Simulation summary

Within vdW-DF-cx, rhombohedral ordered Sc$_{0.5}$In$_{0.5}$N [No. 166] is found to have a hole effective mass m$_h$* harmonically averaged over directions of 0.411 mₑ.
rhombohedral LiScSn$_2$O$_6$ [No. 146] was studied in DFT (LDA), where its computed bandgap equals 2.76 eV.
Within DFT-PBEsol, triclinic SrYF$_5$ [No. 2] is found to have a formation energy from the elements of -3.90 eV atom⁻¹.
triclinic CuAgSe$_4$O$_{10}$ [No. 2] was studied in HISS, where its computed smallest direct gap equals 2.622 eV and its largest local spin magnetic moment μ$_{spin}$ equals 0.775 Bohr magnetons.
Within DFT-PBEsol, triclinic BeAl$_2$Te$_3$Se [No. 1] (ε_[100] = -3%, uniaxial) is found to have a strain energy of 2.991 meV/atom and a uniaxial stress (+ tensile, − compressive) of -1.157 GPa.
Within DFT-PBEsol, rock salt lead(II) selenide [No. 225] (ε_[111] = -1.2%, uniaxial) is found to have a cell volume per atom of 28.3 Å^3/atom. When unstrained PbSe (Fm-3m) is measured, the volume is 28.71 Å³/atom (diffraction).
cubic ordered PtAl$_{0.75}$Ga$_{0.25}$Ge [No. 215] was studied in DFT-PBEsol, where its cell volume per atom equals 17.4 Å^3/atom.
Within DFT (r2SCAN), cubic VInF$_3$ [No. 221] ((111) plane strained biaxially by -3%, remaining dimensions unchanged) is found to have a highest zone-center phonon frequency of the computed cell of 547.7 1/cm, a largest local spin magnetic moment μ$_{spin}$ of 2.368 Bohr magnetons, a strain energy of 15.16 meV/atom and a half-trace of the in-plane stress tensor (compression negative) of -5.948 GPa.
GeSi4C5 [I-4] was studied in hybrid DFT (HSE06), where its computed smallest direct gap equals 2.995 eV.
tetragonal Cd$_5$Cu [No. 123] was studied in DFT (r2SCAN), where its lowest optical phonon frequency at Γ (imaginary shown as negative) equals 24.40 1/cm.
rhombohedral LuZn$_3$InO$_6$ [No. 160] was studied in DFT-PBEsol, where its lowest optical phonon frequency at Γ (imaginary shown as negative) equals 44.80 1/cm.
monoclinic Li$_4$S$_3$OH$_4$ [No. 6] was studied in DFT (r2SCAN), where its cell volume per atom equals 13.4 Å^3/atom.
Within vdW-DF2, Zn2Sn2Se3Te [Cm] is found to have a formation energy from the elements of -0.47 eV atom⁻¹.
tetragonal NbN (niobium mononitride) [No. 109] ((001) biaxial strain, ε = +2.4%) was studied in DFT-PBEsol, where its lowest optical phonon frequency at Γ (imaginary shown as negative) equals 212.8 1/cm.
trigonal W$_3$S$_2$Se$_4$ [No. 156] (in the unit cell of Pt$_3$S$_2$Se$_4$) was studied in HISS, where its computed bandgap equals 0.00 eV.
Within DFT-PBEsol, orthorhombic Hf$_3$NiN [No. 63] is found to have a lowest optical phonon frequency at Γ (imaginary shown as negative) of 80.59 1/cm.
Within CHGNet 0.3.0 (machine-learned potential), orthorhombic SnS (tin(II) sulfide) [No. 62] (remark: doubtful: it relaxed to a cell whose proportions differ from the given one's by over 8%) is found to have a cell volume per atom of 25.7 Å^3/atom. Experimentally, it has a volume of 24.54 Å³/atom (diffraction).
orthorhombic Ga$_5$N$_3$O$_3$ [No. 25] was studied in DFT-PBEsol, where its formation energy from the elements equals -1.12 eV atom⁻¹.
Cr3Si [Fm-3m] (+1.6% uniaxial strain along [001]) was studied in PBEsol+DMFT, where its computed bandgap equals 0.00 eV. When unstrained Cr3Si (A15, Pm-3n) is measured, the band gap is 0 eV (metallic, no gap).
Within hybrid DFT (HSE06), cubic MgScRh$_4$ [No. 216] (in the unit cell of MgLaRh$_4$) is found to have a computed bandgap of 0.00 eV.
Within B3LYP, tetragonal ordered Zn$_{0.8}$Hg$_{0.2}$Se$_{0.2}$Te$_{0.8}$ [No. 82] is found to have a computed smallest direct gap of 1.823 eV.
Within DFT (r2SCAN), tetragonal BaZn$_2$GeAl [No. 107] (in the unit cell of BaZn$_2$GeSi) is found to have a near-Fermi-level density of states (DOS, window half-width ≈ 0.2 eV) of 0.341 states/eV per atom.
cubic RbCsS [No. 216] was studied in DFT (LDA), where its cell volume per atom equals 38.1 Å^3/atom.
cubic ZrPtNi$_4$ [No. 216] (at 2.5 GPa) was studied in MACE-MPA-0 (machine-learned potential), where its lowest optical phonon frequency at Γ (imaginary shown as negative) equals 105.3 1/cm.
cubic PdCu$_4$Sb [No. 216] ([001], [110] shear strain component = +3.38%) was studied in DFT-PBEsol, where its near-Fermi-level density of states (DOS, window half-width ≈ 0.2 eV) equals 0.398 states/eV per atom, its strain energy equals 2.230 meV/atom and its shearing stress equals 1.609 GPa.
Within DFT (r2SCAN), trigonal ordered GaAs$_{0.5}$Sb$_{0.5}$ [No. 156] (at 2 GPa) (remark: without LO-TO splitting) is found to have a highest Γ-point phonon frequency of 265 1/cm.
Within DFT-PBEsol, orthorhombic Ta$_4$C$_3$Si [No. 25] is found to have a B$_0$ of 247 GPa.
orthorhombic ordered Rb$_2$KAu$_2$Br$_{0.5}$Cl$_{0.5}$ [No. 44] was studied in mBEEF, where its cell volume per atom equals 35.1 Å^3/atom.
Within DFT-PBEsol, stannite Ag$_2$CdSnSe$_4$ is found to have a lowest optical phonon frequency at Γ (imaginary shown as negative) of 27.68 1/cm.
Ti2PtPd [Cmmm] was studied in hybrid DFT (HSE06) (remark: doubtful: it includes the strain energy of another functional's geometry), where its formation energy from the elements equals -0.78 eV atom⁻¹.
monoclinic ordered AgGaS$_{1.5}$Te$_{0.5}$ [No. 5] ((010) biaxial strain, ε = -1.5%) was studied in PET-OMat-S (machine-learned potential), where its cell volume per atom equals 24.0 Å^3/atom.
Within hybrid DFT (HSE06), orthorhombic WAlSe$_4$ [No. 65] is found to have a near-Fermi-level density of states (DOS, window half-width ≈ 0.4 eV) of 0.458 states/eV per atom and a highest zone-center phonon frequency of the computed cell of 366.6 1/cm.